crystal & symmetry & system & functional & remark & result & experiment \\
\hline
AgKO$_2$ & Cmcm, No. 63 & - & MACE-MPA-0 (machine-learned potential) & - & E$_f$ -0.8 eV/atom & - \\
BeZn2SeTeS & Cm & - & GGA-PBEsol & - & electron effective mass 0.15 m₀ & - \\
ordered Hf$_{0.5}$Zr$_{0.5}$S$_{1.5}$Se$_{0.5}$ & Pm, No. 6 & -2% uniaxial strain along [001] & PET-OMat-S+D3(BJ) (machine-learned potential) & - & lowest ω$_{opt}$(Γ) (< 0 if imaginary) 68.15 1/cm & - \\
Pd$_2$Ta & Immm, No. 71 & -2.25% biaxial strain in the (100) plane & SCAN+rVV10 & - & electronic DOS in a window of about ±0.2 eV centered on the Fermi energy 0.518 states/eV per atom; average Fermi velocity 5.227 10⁵ m/s; E$_{strained}$ − E$_{unstrained}$ 13.56 meV per atom; mean biaxial stress (tension positive) -5.359 GPa & - \\
ordered Cd$_{0.25}$Zn$_{0.75}$Se & Pmm2, No. 25 & - & MS0 & - & E$_f$ -0.7 eV/atom & - \\
CaPb$_3$S$_5$Sn & Imm2, No. 44 & - & HISS & - & calculated band-gap energy 1.2 eV & - \\
Mg2Zn2STe3 & Pmm2 & - & GGA-PBEsol & without LO-TO splitting & top zone-centre optical mode 338 1/cm & - \\
ordered Mg$_{0.5}$Cd$_{0.5}$S$_{0.5}$Se$_{0.5}$ & P3m1, No. 156 & -0.5% biaxial strain in the (0001) plane & r2SCAN meta-GGA & - & lowest ω$_{opt}$(Γ) (< 0 if imaginary) 58.15 1/cm; κ$_l$,avg (300 K) 9.678 W/m-K; phonon thermal conductivity perpendicular to the c-axis at room temperature 10.79 W/m-K; c-axis phonon thermal conductivity κ$_{ph}$ at room temperature 7.452 W/m-K; directionally averaged lattice thermal conductivity at room temperature without isotope scattering 10.02 W/m-K & - \\
ordered Hf$_{0.5}$Ti$_{0.5}$Ru & P4/mmm, No. 123 & - & DFT-LDA & - & E$_f$ -0.7 eV/atom & - \\
CaPdLiZn & R3m & - & r2SCAN meta-GGA & - & calculated density 4.456 g cm⁻³; average nearest-neighbor distance ⟨d$_{NN}$⟩ 2.665 Å; lattice parameter a 4.378 Å; lattice constant c 14.74 Å; average nearest-neighbor distance at the 10-coordinate Li site 2.875 Å & - \\
CGaTaTi & P$\bar{3}$m1, No. 164 & +3% biaxial strain in the (0001) plane & r2SCAN meta-GGA & without LO-TO splitting & top zone-centre optical mode 644 1/cm & - \\
Ag2CO3 & P21/m & -1.5% biaxial strain in the (010) plane & r2SCAN meta-GGA & - & cell volume per atom 12 A^3/atom & unstrained Ag2CO3 (P21/m): volume = 12.57 Å³/atom (diffraction) \\
IK$_2$O$_6$Y & Fm$\bar{3}$m, No. 225 & - & rVV10 & - & Poisson's ratio ν$_H$ in the Hill approximation 0.237; v$_L$ (polycrystal) 6.938 km/s; shear sound speed (polycrystalline) 4.075 km/s; Θ$_D$ (elastic) 552.8 K & - \\
Al$_2$BP$_3$ & Imm2, No. 44 & - & optB88-vdW & - & calculated direct band gap 1.310 eV & - \\
Co$_3$GaSc$_2$ & R$\bar{3}$m, No. 166 & at 10 GPa & r2SCAN meta-GGA & - & volume change -5.603 % & - \\
As$_2$SSc$_3$ & Immm, No. 71 & -2% biaxial strain in the (100) plane & GGA-PBEsol & doubtful: the average over energy may be far from the value at the Fermi level itself, and can even change the other way & electronic DOS in a window of about ±0.2 eV centered on the Fermi energy 0.289 states/eV per atom & - \\
ordered FrInI$_{1.5}$Br$_{0.5}$ & Pm, No. 6 & - & mTASK & - & electron effective mass 0.58 m₀ & - \\
NbS$_4$Y & P2/c, No. 13 & - & optB88-vdW & - & directionally averaged hole effective mass (harmonic mean) 0.462 m₀ & - \\
As$_2$Ba$_2$Mg$_2$O & P6$_3$/mmc, No. 194 & - & r2SCAN meta-GGA & - & electron effective mass 0.35 m₀ & - \\
AlScIn2N4 & Cmmm & - & r2SCAN meta-GGA & doubtful & directionally averaged hole effective mass (harmonic mean) 0.467 m₀ & - \\
FeAl & Imma & +2% biaxial strain in the (001) plane & r2SCAN meta-GGA & - & lowest ω$_{opt}$(Γ) (< 0 if imaginary) 101.0 1/cm & - \\
CoCuTi & Cmcm, No. 63 & - & GGA-PBEsol & - & cell volume per atom 12 A^3/atom & - \\
Cu$_2$PbTe$_4$Zn & I$\bar{4}$2m, No. 121 & on the lattice of Cu2ZnGeTe4 & r2SCAN meta-GGA & - & average nearest-neighbor distance ⟨d$_{NN}$⟩ 2.561 Å; average nearest-neighbor distance at the 4-coordinate Pb site 2.854 Å & - \\
HgSTe$_2$Zn$_2$ & Imm2, No. 44 & - & Stillinger-Weber (force field) & - & lowest ω$_{opt}$(Γ) (< 0 if imaginary) 56.96 1/cm & - \\
ordered Ge$_{0.2}$Si$_{0.8}$C & I$\bar{4}$, No. 82 & - & GGA-PBEsol & without LO-TO splitting & top zone-centre optical mode 843 1/cm & - \\
O$_6$Pb$_2$ScTa & Amm2, No. 38 & - & r2SCAN meta-GGA & without LO-TO splitting & top zone-centre optical mode 750 1/cm & O6Pb2ScTa (Fm-3m): highest zone-centre phonon = 823 cm⁻¹ (single crystal, Raman scattering) \\
CdS$_3$Zn$_2$ & I$\bar{4}$m2, No. 119 & -1.5% biaxial strain in the (001) plane & vdW-DF-cx & - & E$_{strained}$ − E$_{unstrained}$ 2.506 meV per atom; mean biaxial stress (tension positive) -1.146 GPa & - \\
Mg9InSi2 & P4/mmm & - & SevenNet-0 (machine-learned potential) & - & polycrystalline shear modulus in the Voigt-Reuss-Hill approximation 9.57 GPa; polycrystalline Young's modulus (Hill) 26.60 GPa; C11 54.50 GPa; C12 33.24 GPa; C13 32.11 GPa; C33 56.34 GPa & - \\
TiTa2Mo & F-43m & - & GGA-PBEsol & without LO-TO splitting & top zone-centre optical mode 230 1/cm & - \\
F$_2$N$_2$O$_6$Zr & P$\bar{3}$m1, No. 164 & - & rVV10 & - & calculated direct band gap 2.176 eV & - \\
Heusler AlPd$_2$Zr & - & +1% biaxial strain in the (001) plane & GGA-PBEsol & - & lowest ω$_{opt}$(Γ) (< 0 if imaginary) 65.56 1/cm & - \\
AgInSn & P4$_2$/mmc, No. 131 & - & GGA-PBEsol & - & cell volume per atom 24 A^3/atom & - \\